Calculated properties

MACE-MPA-0 (machine-learned potential) predicts that Eu2O2S in #164 has a cell volume per atom of 18.2 Å³/atom.
BEEF-vdW predicts that cadmium orthogermanate in #139 has a lowest zone-center optical phonon frequency (negative if imaginary) of -79.65 1/cm, an energy at which optical absorption first reaches 10 per micrometre of 2.484 eV, a reflectivity at 589 nm of 18.51 %, a n at 589 nm of 2.461, an extinction coefficient at 589 nm of 0.319 and a n at 193 nm of 2.102.
BEEF-vdW gives BaNi2Sb2 in #139 an E_form of -0.53 eV/atom.
PBEsol+D3(BJ) gives SbCl3 in Ama2 a cell volume per atom of 29.1 Å³/atom.
PBEsol gives InFeGaF6 in C2 (spins parallel) a highest spin moment of any atom of 3.385 μ_B.
PET-OMAD-S (machine-learned potential) gives Mg2Zn4Se5Te in #8 (under biaxial strain of +2% in the (100) plane, other dimensions fixed) an elastic strain energy of 7.329 meV atom⁻¹ and a mean in-plane stress (negative in compression) of 2.286 GPa.
PBEsol predicts that Ag3PSe4 in #215 has an E_form of -0.02 eV/atom.
SevenNet-0 (machine-learned potential) gives Hf2InO in #194 (remark: doubtful: it relaxed to a cell whose proportions differ from the given one's by over 8%) a lowest zone-center optical phonon frequency (negative if imaginary) of 37.14 1/cm.
PBEsol gives ScFeO3 in #167 a cell volume per atom of 9.4 Å³/atom.
PET-OMat-S (machine-learned potential) predicts that VRuCoIn in #99 has an elastic tensor component C44 of 81.39 GPa, a polycrystalline Poisson's ratio ν (Hill average) of 0.307, a longitudinal wave speed cL in a polycrystal of 5.342 km/s, a polycrystalline shear wave velocity of 2.818 km/s and a Debye temperature from elastic constants of 384.3 K.
BEEF-vdW gives CrRu2ZnCd in Pmmn (on the lattice of CrRu2ZnGa) a magnetization M of 0.09 μ_B/atom.
r2SCAN gives TaWN2 in #164 a DOS within ~0.4 eV of EF of 0.347 states/eV per atom.
PBEsol predicts that TaRu in #63 has a cell volume per atom of 15.8 Å³/atom. Measurements on TaRu (P4/mmm) find a volume of 15.37 Å³/atom (diffraction).
PBEsol gives Rh2CoAs in #139 (constrained to the Rh2CoSb lattice) a DOS within ~0.2 eV of EF of 0.778 states/eV per atom, an average Fermi velocity of 2.934 10⁵ m/s, a DOS spin polarization near EF of -19.14 %, a highest spin moment of any atom of 1.755 μ_B, a uniaxial magnetocrystalline anisotropy constant Ku (positive for easy axis) of 1.208 MJ/m³ and an orbital magnetic moment of the most magnetic element of 0.134 μ_B.
HSE06 gives ScPt2Sn in #63 (constrained to the ScPt2Ge lattice) a theoretical energy gap of 0.00 eV.
LDA gives C12H9NOS2 in #14 (pressure: 1 GPa) (remark: doubtful: the result may have an error that comes from the set-up or the analysis) an average electron effective mass of 4.31 m0.
HSE06+D3(BJ) predicts that C7H3F2N in #11 (pressure: 4 GPa) has a lowest zone-center optical phonon frequency (negative if imaginary) of 45.69 1/cm.
PBEsol gives CaMn2As2 in #164 (remark: not the ground state) a ρ_calc of 5.489 g/cm^3, a nearest-neighbor distance averaged over all atoms of 2.474 Å, an a-axis lattice constant of 3.890 Å, a length of lattice vector c of 6.921 Å and a mean As-site bond distance (CN = 4) of 2.378 Å.
HSE06 gives MgCuInTe3 in #8 a compression modulus of 42 GPa.
SOGGA gives CN2OTe2 in #19 (remark: doubtful: it includes the strain energy of another functional's geometry) an E_form of 0.49 eV/atom.
PET-OMat-S (machine-learned potential) gives Ca2Ga6SiGe in #38 an E_form of -0.28 eV/atom.
LDA gives Ta2MoWCo8 in #115 a DOS within ~0.4 eV of EF of 1.605 states/eV per atom.
vdW-DF-cx gives MgCN2 in R-3m (-2% uniaxial strain along [0001]) a harmonic average of the effective mass of holes over crystal directions of 1.206 m0, an elastic strain energy of 4.721 meV atom⁻¹ and a tension-positive uniaxial stress of -6.711 GPa.
EAM (force field) predicts that Ti5Co4Al in #123 (remark: doubtful: it relaxed to a cell whose proportions differ from the given one's by over 8%) has a lowest zone-center optical phonon frequency (negative if imaginary) of 59.70 1/cm.
r2SCAN predicts that NdRh6Ge4 in #187 (pressure: 16 GPa) has a change in cell volume of -6.746 %.
PBEsol gives MgPdAu6 in #139 a DOS within ~0.2 eV of EF of 0.301 states/eV per atom, a G_VRH of 29.87 GPa, a polycrystalline Young's modulus (Hill) of 84.30 GPa, an elastic tensor component C11 of 185.4 GPa, an elastic tensor component C12 of 146.5 GPa and an elastic tensor component C13 of 144.3 GPa.
HSE06 gives Zr6Co4AgAu in #139 a theoretical energy gap of 0.00 eV.
PBEsol gives ilmenite cadmium metastannate (uniaxial strain ∥ [11-20]: +2%) an elastic strain energy of 2.708 meV atom⁻¹ and a tension-positive uniaxial stress of 3.398 GPa.
r2SCAN gives Nb3VS10 in #6 an E_form of -0.81 eV/atom.
r²SCAN+rVV10 predicts that Pd3Pt3Si8 in P2/m (on the lattice of Pd3Pt3Ge8) (remark: doubtful: the cells may differ in a second way, such as a distortion that only some of them made, so their differences needn't come from the stated change) has a DOS within ~0.4 eV of EF of 0.331 states/eV per atom.
PBEsol predicts that hafnium dioxide in #225 (constrained to the NpO2 lattice) has a compression modulus of 117 GPa. Experimentally, unstrained HfO2 (PbCl2 type, Pnma) has a bulk modulus of 340 GPa.
SevenNet-l3i5 (machine-learned potential) gives CrIr3 in #194 (uniaxial strain ∥ [0001]: +1.5%) a cell volume per atom of 13.9 Å³/atom.